First-principles data

## monoclinic Cd$_3$HgSe$_4$ (space group No. 12), gap: HSE06, wavelength: 589, thickness: 500
r2SCAN+rVV10 results
calculated Kane energy at the minimum direct band gap: 3.80 eV

## tetragonal Ti$_2$Cr$_2$CN$_3$ (space group No. 139)
r²SCAN results
V/N: 9.3 Å^3/atom

## zinc-blende CdS (space group F-43m)
HSE06+D3 results
V/N: 24.5 Å^3/atom
observed: volume 24.81 Å³/atom (diffraction)

## CsBi2F7 (space group Cmm2)
r²SCAN results
ΔH$_f$: -2.70 eV per atom

## Tl3BiSe3 (space group R3m)
r²SCAN results
ΔH$_f$: -0.43 eV per atom

## cubic AlCa (space group No. 221)
r²SCAN results
V/N: 25.6 Å^3/atom

## monoclinic WNbRbO$_6$ (space group No. 9)
DD-r2SCANH with spin-orbit coupling results
bandgap difference (lowest direct − fundamental, DD-r2SCANH): 0.12 eV

## orthorhombic Sr$_3$SiI$_2$ (space group No. 71)
GW (G₀W₀@r2SCAN) results
calculated band gap: 0.77 eV